Crystal, Symmetry, System, Theory, Remark, Result, lab value
Ga5Sb3Se3, "Pmm2, no. 25", -, r²SCAN, -, lowest optical-branch frequency at the BZ center (negative for an imaginary mode) 38.83 cm⁻¹; average κL at 300 K 6.930 W/m·K; average κL at 300 K (isotopically pure) 7.047 W/m·K, -
Si, "Cmcm, no. 63", -, r²SCAN, -, "near-Fermi-level density of states (DOS, window half-width ≈ 0.2 eV) 0.360 states/eV per atom; ⟨vF⟩ 15.29 10⁵ m/s", -
Mg3HfTi2N6, "C2/m, no. 12", -, PBEsol, -, polycrystalline shear wave velocity 5.109 km/s; Debye temperature from elastic constants 775.1 K, -
CuPN2, I-42d, +2.25% uniaxial strain along [110], r²SCAN, without LO-TO splitting, maximum zone-center phonon frequency (no LO-TO splitting) 1025 cm⁻¹, -
Ru2CuAl, "Fm-3m, no. 225", -, PET-OMat-S (machine-learned potential), -, volume 13 A^3/atom, -
Cu3CdZn2Te6, "P3m1, no. 156", -, TASK, -, "near-Fermi-level density of states (DOS, window half-width ≈ 0.4 eV) 0.474 states/eV per atom", -
AlBN2, "P-4m2, no. 115", -, PBEsol on HSE06 bands + SOC, doubtful, "μh (∥ c, 300 K) 66.58 cm2/V·s", -
Mg4ZrSnO8, P2/m, -, PBEsol, -, Hill shear modulus 80.34 GPa; aggregate Young's modulus Y (VRH) 202.3 GPa; highest Γ-point phonon frequency of the simulation cell 699.2 cm⁻¹; ΔE_mix vs. Pbam Mg2ZrO4 and Pbam Mg2SnO4 0.233 meV/atom; ν (Hill average) 0.259; vL (polycrystal) 7.347 km/s, -
TiSnTaS6, P3m1, -, r2SCAN+D3(BJ), -, theoretical band-gap energy 0.0 eV, -
LaSn2, P-3m1, -, PET-MAD-S 1.6 (machine-learned potential), doubtful: it relaxed to a cell whose proportions differ from the given one's by over 8%, lowest optical-branch frequency at the BZ center (negative for an imaginary mode) 96.96 cm⁻¹, -
Fe4PdPt3, "I4/mmm, no. 139", -, r²SCAN, -, formation enthalpy -0.3 eV/atom, -
In3AlN3P, "P3m1, no. 156", -, HSE12, -, theoretical band-gap energy 0.0 eV, -
Y3Ag2Al, "P4/mmm, no. 123", -, rev-vdW-DF2, -, formation enthalpy -0.4 eV/atom, -
Nb2Zn, "I4/mmm, no. 139", -, PET-OMat-S (machine-learned potential), -, lowest optical-branch frequency at the BZ center (negative for an imaginary mode) 161.5 cm⁻¹, -
ordered Na0.5Rb0.5TaS2, "P-3m1, no. 164", -, TASK, -, effective mass of electrons 0.34 m_0, -
SrMnSn, "P4/nmm, no. 129", -, PBEsol, not the ground state, volume 27 A^3/atom, volume 28.01 Å³/atom (diffraction)